crystal  space group  system  method  remark  result  measured
Cd$_{3}$Zn$_{2}$O$_{5}$  R$\bar{3}$m, No. 166  neutral O-site vacancy (site 2 of 3), 30-atom supercell  GGA-PBEsol  -  avg. 1NN radial relaxation around the defect (+ outward, − inward) -0.006 Å; largest atomic shift in the host crystal 0.122 Å  -
In2TeSe  Pmn21  -  MACE-MPA-0 (machine-learned potential)  -  polycrystalline transverse sound velocity 1.309 km s⁻¹; θ$_{D}$ from the mean sound velocity 137.0 K  -
VF$_{4}$  P2$_{1}$/c, No. 14  -  PBE+D3(BJ)  -  atomic volume 13.1 Å^3/atom  volume 12.83 Å³/atom (diffraction)
SrAuAs  Cmcm, No. 63  Te atom occupying an As lattice site, ε$_{biaxial}$ = +3%, strain plane (10$\bar{1}$0) in the ordered-cell basis, doping level 1/8  PBEsol+D3(BJ)  doubtful: it includes the strain energy of another functional's geometry  ΔE$_{sub}$ 0.15 eV  -